Simulation summary

Compound; Space group; lab value; Theory; Remark; Result
MnNi₅; Cmmm; -; revTPSS; -; "largest atomic moment 3.14 μB; magnetisation 1.15 T; size of the spin polarisation at Fermi level 31 %; lead of parallel spins over the best other order 31 meV per magnetic atom"
Cr₃IrN; Pm3̄m; -; r²SCAN; -; "largest atomic moment 2.15 μB; magnetisation 0.34 T; size of the spin polarisation at Fermi level 8 %; lead of parallel spins over the best other order -287 meV per magnetic atom"
holmium chromate(V) (HoCrO₄); I4₁/amd; -; r2SCAN+U; 4f moments left out; "largest atomic moment 0.80 μB; magnetisation 0.15 T; lead of parallel spins over the best other order 5 meV per magnetic atom"
V6O13; Cm; -; r2SCAN+U; the magnetic order is undecided; "largest atomic moment 0.94 μB; magnetisation 0.21 T; size of the spin polarisation at Fermi level 100 %; lead of parallel spins over the best other order 1 meV per magnetic atom"
Hf₂₄FeGe₁₅; Imm2; -; r²SCAN; -; "largest atomic moment 2.46 μB; magnetisation 0.00 T; size of the spin polarisation at Fermi level 0.00 %; lead of parallel spins over the best other order -12 meV per magnetic atom"
Rh₂Ge; Pnma; -; r2SCANh; -; "largest atomic moment 0.31 μB; magnetisation 0.12 T"
Fe₂Rh₅Si; Pbam; -; r²SCAN; -; "largest atomic moment 3.41 μB; magnetisation 1.08 T; size of the spin polarisation at Fermi level 10 %; lead of parallel spins over the best other order 71 meV per magnetic atom"
Ti₃MnCo₄; R3̄m; -; r²SCAN; -; "largest atomic moment 3.52 μB; magnetisation 0.77 T; size of the spin polarisation at Fermi level 65 %; lead of parallel spins over the best other order 45 meV per magnetic atom"
Fe₇Ge₃; R3̄m; -; GGA-PBEsol; -; "largest atomic moment 2.58 μB; magnetisation 0.00 T; size of the spin polarisation at Fermi level 0.00 %; lead of parallel spins over the best other order -5 meV per magnetic atom"
CrRh18Zn10B8; P4/mbm; -; r²SCAN; -; "largest atomic moment 2.88 μB; magnetisation 0.00 T; size of the spin polarisation at Fermi level 0.00 %; lead of parallel spins over the best other order -101 meV per magnetic atom"
NiMn31N32; I4/mmm; -; r²SCAN; -; "largest atomic moment 3.41 μB; magnetisation 0.05 T; size of the spin polarisation at Fermi level 0.00 %; lead of parallel spins over the best other order -121 meV per magnetic atom"
Sr16BiSc7W8O48; P-1; -; r2SCAN+U; the magnetic order is undecided; "largest atomic moment 0.44 μB; magnetisation 0.09 T; lead of parallel spins over the best other order 0.0 meV per magnetic atom"
Fe₂Ir; P4/mmm; -; r²SCAN; -; "largest atomic moment 3.39 μB; magnetisation 2.10 T; size of the spin polarisation at Fermi level 42 %; lead of parallel spins over the best other order 20 meV per magnetic atom"
L21 Co₂VAl; -; ordered moment 0.92 μB (for Co), saturation moment per atom 0.412 μB (L2_1/B2, partial B2 disorder); r²SCAN; -; "largest atomic moment 1.12 μB; magnetisation 0.50 T; size of the spin polarisation at Fermi level 100 %; lead of parallel spins over the best other order 98 meV per magnetic atom"
U₃Co₂Ge₇; Cmmm; -; r²SCAN; -; "largest atomic moment 2.40 μB; magnetisation 0.00 T; size of the spin polarisation at Fermi level 0.00 %; lead of parallel spins over the best other order -45 meV per magnetic atom"
Ce2Zn17; R-3m; -; r²SCAN; -; "largest atomic moment 0.94 μB; magnetisation 0.00 T; size of the spin polarisation at Fermi level 0.00 %; lead of parallel spins over the best other order -22 meV per magnetic atom"
NiMn₂S₄; Imma; -; r²SCAN; -; "largest atomic moment 3.86 μB; magnetisation 0.58 T; size of the spin polarisation at Fermi level 36 %; lead of parallel spins over the best other order 50 meV per magnetic atom"
Sc₃InS; Pnma; -; r²SCAN; the magnetic order is undecided; "largest atomic moment 0.16 μB; magnetisation 0.00 T; size of the spin polarisation at Fermi level 0.00 %; lead of parallel spins over the best other order -4 meV per magnetic atom"
Y₈Sc₂₃VO₄₈; P2; -; r²SCAN; the magnetic order is undecided; "largest atomic moment 1.53 μB; magnetisation 0.02 T; lead of parallel spins over the best other order 0.0 meV per magnetic atom"
AlMo₂O₆; P4₂/mnm; -; HSE; -; "largest atomic moment 0.42 μB; magnetisation 0.00 T; lead of parallel spins over the best other order -22.1 meV per magnetic atom"
Sc3CP; Cmcm; -; r²SCAN; -; "largest atomic moment 0.13 μB; magnetisation 0.00 T; size of the spin polarisation at Fermi level 0.00 %"
V3MoO6; R3; -; HSE; -; "largest atomic moment 1.54 μB; magnetisation 0.00 T; lead of parallel spins over the best other order -100 meV per magnetic atom"
Ba2GdTaO6; I4/m; -; r²SCAN; the magnetic order is undecided; "largest atomic moment 6.84 μB; magnetisation 0.53 T; lead of parallel spins over the best other order 0.0 meV per magnetic atom"
MnIn₃₁O₃₂; I4mm; -; r²SCAN; the magnetic order is undecided; "largest atomic moment 3.14 μB; magnetisation 0.04 T; lead of parallel spins over the best other order 0.0 meV per magnetic atom"